Task: estimate the PET-OMat-S (machine-learned potential) result for a neutral Cu interstitial in TaWSe3Te [Imm2] (24-atom cell, from the pure elements) (remark: doubtful: it includes the strain energy of another functional's geometry).
Answer: formation enthalpy 0.5 eV

Task: estimate the r2SCAN meta-GGA result for Se substituting for S (site 1 of 2) in Sc4S3 [Cmmm] (1 in 12).
Answer: density of states N(E) averaged over approximately EF ± 0.4 eV 0.544 states/eV per atom

Task: estimate the HISS result for Zr6In4AlGa [I4/mmm, No. 139].
Answer: computed energy band gap 0.0 eV

Task: estimate the rev-vdW-DF2 result for a neutral Pt-on-Se antisite in La2PtSe [P63/mmc] (32-atom cell).
Answer: density of states N(E) averaged over approximately EF ± 0.4 eV 0.678 states/eV per atom

Q: What does r2SCAN+D3(BJ) give for a sheet of VPt2S3Se3 [Cm, No. 8] (number of layers: 2)?
A: The magnetic moment is 0.1 μB/atom.

Task: estimate the CAM-B3LYP result for the point defect B_{Al} in rhombohedral LaAlO3 (on 1 of 8 sublattice sites).
Answer: computed maximum bandgap in the neighbourhood of the Fermi energy 8.318 eV and computed HOMO-LUMO energy gap ΔEHL 8.318 eV
As measured, undoped LaAlO3 (R-3c) has a band gap of 5.6 eV (single crystal, optical measurement).

Q: What does HSE06 hybrid DFT give for the (101) surface of Hf3Zn2 [P4/mmm] (6.3 Å film)?
A: The computed energy band gap is 0.0 eV.

Q: What does DFT (PBEsol) give for BaZn2Al5 [Immm]?
A: The formation energy per atom is -0.2 eV per atom.